Computed values

We ran PBEsol on BaSrZr2O6 (P4/mmm, No. 123) and found that its length of lattice vector a is 4.162 Å, its c is 8.323 Å, its density is 5.798 g/cc, its mean nearest-neighbor separation is 2.244 Å and its average distance from Zr to its 6 nearest neighbors is 2.081 Å.
When the (10-10) facet of SrCa2F6 (P-3m1, No. 164) (6.8 Å film) is calculated with r²SCAN, the surface energy σ is 0.8 J m-2.
When the (010) facet of ordered AlP0.75As0.25 (Cm, No. 8) (7.9 Å film) is calculated with PBE, the electron affinity χ is 4.3 eV.
We ran HSE06 on carbon (Fd-3m, No. 227) and found that its calculated Eg is 5.3 eV. In experiments on C (Fd-3m), the band gap is 5.47 eV (diamond II).
We ran SevenNet-l3i5 (machine-learned potential) on AuCuIn (Cmcm, No. 63) and found that its lowest ω_opt(Γ) (< 0 if imaginary) is 32.87 cm⁻¹.
When a neutral vacant Se site (VSe) in a sheet of WSeTe (36-atom cell, from the pure elements) is calculated with r²SCAN (remark: doubtful: it includes the strain energy of another functional's geometry), the E_form is 2.8 eV.
We ran PET-OMAD-S (machine-learned potential) on chalcopyrite ZnGeAs2 (I-42d) and found that its largest normal-mode wavenumber at the simulation cell's Brillouin-zone center is 266.1 cm⁻¹.
When AlGe10Si (P1, No. 1) (far pair) is calculated with WC (remark: doubtful: it includes the strain energy of another functional's geometry), the pairwise interaction energy ΔE_int (positive = repulsive) is 0.129 eV.
We ran PET-MAD-S 1.6 (machine-learned potential) on AuCuIn8 (C222, No. 21) and found that its modulus of rigidity (Hill average) is 9.83 GPa, its Young's modulus (Voigt–Reuss–Hill average) is 27.77 GPa, its Poisson's ratio νH in the Hill approximation is 0.413, its polycrystalline longitudinal sound velocity is 2.833 km/s, its polycrystalline transverse sound velocity is 1.092 km/s and its θD^el is 128.3 K.
When a neutral vacant Ti site (VTi) (site 1 of 3) in Ti5Al2C3 (R-3m, No. 166) (40-atom cell, from the pure elements) is calculated with PBEsol, the E_form is 8.0 eV.
We ran r2SCAN+rVV10 on a 2D sheet of SnGeSb4Se8 (C2/m, No. 12) (2 layers) (remark: doubtful: it includes the strain energy of another functional's geometry) and found that its cleavage energy is 0.3 J m-2.
When CdIn (P4/nmm, No. 129) is calculated with PBEsol, the DOS near EF (about ±0.2 eV) is 0.395 states/eV per atom.
When a 2D sheet of Janus SnSSe (4 layers) is calculated with r2SCAN+D3(BJ) (remark: doubtful), the electron affinity χ is 5.9 eV.
When a neutral vacant Ti site (VTi) (14-fold site) in Ti5Ga4 (P63/mcm, No. 193) (36-atom cell, Ga-rich) is calculated with r²SCAN, the E_form is 1.7 eV.
When a neutral vacant La site (VLa) in lanthanum yttrium oxide (P2/m, No. 10) (30-atom cell) is calculated with PBE, the net spin magnetic moment per cell is 1 Bohr magnetons and the largest atomic spin magnetic moment is 0.407 Bohr magnetons.
We ran PET-MAD-S 1.6 (machine-learned potential) on In4Ga2P3As3 (Cm) and found that its atomic volume is 25 Å³/atom.
We ran r2SCAN+D3(BJ)-ATM on a neutral vacant Cd site (VCd) in cadmium chloride (R-3m, No. 166) (48-atom cell) and found that its net spin magnetic moment per cell is 2 Bohr magnetons and its largest atomic spin magnetic moment is 0.213 Bohr magnetons.
When silver indium selenide (P4/nmm, No. 129) is calculated with PBE+D3(BJ) (remark: doubtful: it includes the strain energy of another functional's geometry), the ΔEf is -0.3 eV/atom. In the lab, AgInSe2 (I-42d) shows a formation enthalpy of -241.8 kJ/mol.
When Pd on the Ag site (PdAg) in SmAgCu4 (F-43m, No. 216) (1 in 4) is calculated with PBEsol (remark: not the ground state; doubtful), the DOS near EF (about ±0.4 eV) is 1.454 states/eV per atom and the DOS spin polarization near EF is 68.16 %.
We ran SevenNet-l3i5 (machine-learned potential) on the (11-20) surface of Al2CTe (R3m) (9.0 Å film) and found that its surface energy σ is 0.5 J m-2.
We ran PBEsol on orthorhombic nickel germanide and found that its length of lattice vector a is 5.316 Å, its cell parameter along the b axis is 3.438 Å, its c is 5.730 Å, its density is 8.330 g/cc, its mean nearest-neighbor separation is 2.322 Å and its shortest interatomic distance is 2.322 Å. Experiment gives it a = 5.4, b = 3.45, c = 5.85 Å (powder, X-ray diffraction, on the paper's own axes).
We ran PBE+D3(BJ) on a sheet of Hf2ZrTi2S10 (C2) (1 layer) (remark: doubtful) and found that its electron effective mass is 0.51 m_0.
We ran LDA on the (001) facet of rock-salt hafnium carbide (16.3 Å film) (remark: doubtful: it includes the strain energy of another functional's geometry) and found that its surface energy σ is 2.2 J m-2. Measurements on HfC (phase not stated) find a mean surface energy of 1.825 J/m² (1773 K, multiphase equilibrium).
When a (0001)-oriented film of Mg3Sn (about 13 Å thick) is calculated with PBEsol, the length of lattice vector a is 6.266 Å, the mean nearest-neighbor separation is 3.096 Å and the thickness t measured between outermost atomic centres is 10.34 Å.
We ran PBE+D3(BJ) on In3Al2GaS3Se3 (Cm, No. 8) and found that its density is 4.407 g/cc, its mean nearest-neighbor separation is 2.487 Å, its length of lattice vector a is 6.573 Å, its cell parameter along the b axis is 11.38 Å, its c is 16.14 Å and its angle β between the conventional lattice vectors a and c is 90.00 °.
We ran PBE on a neutral C vacancy (next to 3 Nb and 3 Ta) in TaNb2WC2 (P3m1) (24-atom cell) and found that its DOS near EF (about ±0.4 eV) is 0.531 states/eV per atom.
We ran PET-OMat-S+D3(BJ) (machine-learned potential) on MoSeTe (Cm) and found that its atomic volume is 22 Å³/atom.
When the (0001) surface of A-type Y2O3 (P-3m1) (5.8 Å film) is calculated with BLYP, the electron affinity χ is 2.2 eV. In experiments on Y2O3 (Ia-3), the electron affinity is 1.84 eV.
When a 2D sheet of BiAlS3 (P3m1, No. 156) (2 layers) is calculated with LDA (remark: doubtful), the ionisation energy is 4.0 eV.
We ran LDA on Hf on the Ta site (HfTa) in TaSiAs (P4/nmm, No. 129) (1 in 8) (remark: doubtful: it includes the strain energy of another functional's geometry) and found that its substitution energy E_sub is -0.7 eV.
We ran HSE06 on the (010) facet of ordered NbAs1.5P0.5 (Cm, No. 8) (8.3 Å film) and found that its calculated Eg is 0.0 eV.
When the (100) facet of hafnium disilicide (Fddd, No. 70) (5.0 Å film) is calculated with PBEsol, the electron work function is 3.7 eV. Experimentally, HfSi2 (Cmcm) has a work function of 4.51 eV (298 K).